First-principles data

| formula | space group | system | measured | theory | remark | result |
|---|---|---|---|---|---|---|
| Ga$_2$B$_2$AsBi$_3$ | C2 | - | - | GGA-PBEsol | - | DOS within ~0.2 eV of E$_F$ 0.031 states/eV per atom |
| Cu$_2$Nb | I4/mmm | - | - | vdW-DF | - | DOS within ~0.2 eV of E$_F$ 0.824 states/eV per atom |
| SnHgYb | P6$_3$mc | +2% (0001) biaxial strain | - | r²SCAN | doubtful: two programs disagree under PBEsol | DOS within ~0.2 eV of E$_F$ 0.934 states/eV per atom |
| Cd$_2$AuZr | P4/mmm | - | - | SCAN | - | DOS within ~0.2 eV of E$_F$ 0.687 states/eV per atom; average Fermi velocity 5.098 10⁵ m/s |
| RhPdYMg | F$\bar{4}$3m | - | - | LDA+SOC | - | DOS within ~0.2 eV of E$_F$ 0.480 states/eV per atom; average Fermi velocity 4.514 10⁵ m/s |
| Ga$_4$Mg$_2$Ca | I4/mmm | - | - | WC | - | DOS within ~0.2 eV of E$_F$ 0.465 states/eV per atom |
| BiNiHf | F$\bar{4}$3m | +1.5% (110) biaxial strain | - | r²SCAN | - | DOS within ~0.2 eV of E$_F$ 0.576 states/eV per atom; average Fermi velocity 4.950 10⁵ m/s; energy relative to the unstrained structure 4.330 meV atom⁻¹; average in-plane stress (tensile positive) 2.231 GPa |
| FeCr$_3$W$_2$ | Amm2 | lattice parameters set to W$_2$Cr$_3$Mo values | - | r²SCAN | doubtful | DOS within ~0.2 eV of E$_F$ 0.682 states/eV per atom; spin polarization around the Fermi energy 33.89 %; largest single-site spin moment (m$_{max}$) 2.477 μB |
| Ga$_5$Au | P$\bar{6}$2m | - | - | r2SCAN+SOC | - | DOS within ~0.2 eV of E$_F$ 0.335 states/eV per atom |
| AlIn$_2$Ca$_3$ | Cmmm | - | - | GGA-PBEsol | - | DOS within ~0.2 eV of E$_F$ 0.433 states/eV per atom; VRH shear modulus G 22.23 GPa; E$_{VRH}$ 56.09 GPa; free-carrier plasma energy averaged over all directions 5.897 eV; bulk resistivity × MFP, directional mean 12.55 10⁻¹⁶ Ω m²; Voigt-Reuss-Hill Poisson ratio ν$_{VRH}$ 0.262 |
| CoTaGe | P6$_3$mc | - | - | WC | doubtful: the average over energy may be far from the value at the Fermi level itself, and can even change the other way | DOS within ~0.2 eV of E$_F$ 0.277 states/eV per atom |
| PdPtNi2 | P4/mmm | - | - | HSE | - | DOS within ~0.2 eV of E$_F$ 0.350 states/eV per atom; spin polarization around the Fermi energy -42.87 %; VRH shear modulus G 54.25 GPa; E$_{VRH}$ 147.5 GPa; C$_{11}$ 190.1 GPa; C$_{12}$ 175.4 GPa |
| MoOBr$_2$I$_2$ | C2/m | ε$_{biax}$ = +1.5% in the (001) plane, all other strains zero | - | MS-PBEl | - | DOS within ~0.2 eV of E$_F$ 0.253 states/eV per atom |
| Ga$_2$WTi$_5$ | I4/mmm | - | - | LDA (VWN) | doubtful: the average over energy may be far from the value at the Fermi level itself, and can even change the other way | DOS within ~0.2 eV of E$_F$ 1.221 states/eV per atom |
| AlWNb$_2$ | Fm$\bar{3}$m | - | - | rev-vdW-DF2 | - | DOS within ~0.2 eV of E$_F$ 1.096 states/eV per atom; average Fermi velocity 2.783 10⁵ m/s |
| B19 AuTi | - | ε$_{biax}$ = -3% in the (100) plane, all other strains zero | unstrained AuTi (orthorhombic Pmma): ordered moment = 0.15 μB (for Ti, neutron diffraction) | AM05+SOC | - | DOS within ~0.2 eV of E$_F$ 1.079 states/eV per atom; largest single-site spin moment (m$_{max}$) 0.345 μB; maximum absolute site-resolved orbital moment m$_{orb}$ 0.004 μB |